zinc-blende ZnSe [F-43m] | r2SCAN0 | static k value: 8.7 [lab value: static permittivity = 8.8]
CdCl2-type nickel chloride | B3LYP (remark: it relaxed far from the starting structure) | static k value: 4.2
Bi<sub>2</sub>Mo<sub>2</sub>O<sub>9</sub> [P2<sub>1</sub>/c] | LDA | static k value: 26.4 [lab value: static permittivity = 38 (ceramic, at microwave frequency)]
ZnMoO4 [P-1] | BLYP | static k value: 9.6 [lab value: static permittivity = 8.67 (ceramic, microwave frequency)]
trirutile zinc tantalate | revPBE+D3 | static k value: 42.2 [lab value: ZnTa2O6 (Pbcn): static permittivity = 37.6 (ceramic, microwave frequency)]
orthorhombic germanium selenide | r2SCAN+rVV10 | static k value: 19.1
rocksalt potassium fluoride | revPBE | static k value: 7.7 [lab value: static permittivity = 5.5 (table mostly at 300 K)]
Li2MoO4 [R-3] | r2SCAN | static k value: 5.1 [lab value: static permittivity = 5.61 (rhombohedral R-3, ceramic, microwave frequency, cold sintered, 95.7% dense)]
CaTa<sub>2</sub>O<sub>6</sub> (calcium metatantalate) [Pnma] | HSE06 | static k value: 40.7 [lab value: CaTa2O6 (phase not stated): static permittivity = 21.2 (microwave dielectric ceramic)]
LiIO3 [P63] | PBE | static k value: 8.3 [lab value: static permittivity = 6.6 (for longitudinal-wave transducer element)]
chalcopyrite silver gallium selenide [I-42d] | HSEsol | static k value: 9.6 [lab value: static permittivity = 8.94 (in the basal plane, 300 K, infrared)]
ZnCr2O4 [Fd-3m] | r2SCAN+rVV10, with HSE06's ε∞ | static k value: 9.2
Y3Ga5O12 [Ia-3d] | PBE | static k value: 14.3 [lab value: static permittivity = 12.6 (garnet)]
chalcopyrite zinc tin phosphide [I-42d] | RPBE | static k value: 15.0 [lab value: static permittivity = 10 (chalcopyrite, 300 K)]
BiTeI (bismuth telluroiodide) [P3m1] | r2SCAN0 | static k value: 27.6
α-germanium monosulfide | B3LYP | static k value: 9.6 [lab value: static permittivity = 25.1 (along c)]
euclase (BeAlSiO<sub>4</sub>(OH)) | HSEsol | static k value: 6.4 [lab value: static permittivity = 6.64 (a mean over directions, by parallel-plate capacitance, on a single crystal)]
Ca<sub>2</sub>InNbO<sub>6</sub> [P2<sub>1</sub>/c] | r2SCAN+D4 | static k value: 26.2 [lab value: Ca(In0.5Nb0.5)O3 (alloy, perovskite): static permittivity = 30 (ceramic, microwave frequency)]
cubic strontium chloride | revPBE+D3 | static k value: 7.9 [lab value: static permittivity = 9.19 (298 K)]
NaI (sodium iodide) [Fm-3m] | PBEsol | static k value: 7.4 [lab value: static permittivity = 7.3]
livingstonite (HgSb<sub>4</sub>S<sub>8</sub>) | r2SCAN+rVV10 | static k value: 116.0 [lab value: static permittivity = 27 (livingstonite, single crystal, in the basal plane, 295 K, at microwave frequency, natural crystal, microwave dielectric spectroscopy)]
columbite cobalt niobate | r2SCAN+D3, with HSE06's ε∞ | static k value: 24.1 [lab value: static permittivity = 20.5 (ceramic, at microwave frequencies)]
aragonite calcium carbonate [Pnma] | PBEsol | static k value: 10.4 [lab value: static permittivity = 8.67 (aragonite, at 1 MHz)]
PbHfO<sub>3</sub> (lead hafnate) [Pbam] | HSEsol | static k value: 87.6 [lab value: static permittivity = 390 (300 K, at 100 kHz)]
2H-gallium(II) sulfide | PBEsol | static k value: 8.3 [lab value: static permittivity = 8.63 (average over crystal directions)]
phenacite (beryllium silicate) | r2SCANh | static k value: 5.8 [lab value: static permittivity = 6.21 (phenacite, single crystal, at 1 MHz, average over directions, two-terminal with edge corrections)]
rutile zinc fluoride [P4<sub>2</sub>/mnm] | r2SCAN+D3 | static k value: 7.5
Gd<sub>2</sub>CuO<sub>4</sub> (gadolinium cuprate) [I4/mmm] | r2SCAN, with PBEsol+U's ε∞ | static k value: 20.3 [lab value: static permittivity = 13.5 (single crystal, in the basal plane, 300 K, infrared reflectance)]
Na3AlF6 [P21/c] | r2SCAN | static k value: 6.1 [lab value: static permittivity = 6 (bulk value)]
c-boron phosphide | r2SCANh | static k value: 8.5 [lab value: static permittivity = 11 (zincblende, 300 K)]
Be<sub>3</sub>Al<sub>2</sub>Si<sub>6</sub>O<sub>18</sub> (beryllium aluminum silicate) [P6/mcc] | PBE | static k value: 5.6 [lab value: static permittivity = 6.75 (beryl)]
monoclinic samarium niobate | r2SCAN+D4 | static k value: 19.9 [lab value: static permittivity = 17.3 (polycrystal, 95.6% dense, Hakki-Coleman microwave resonator)]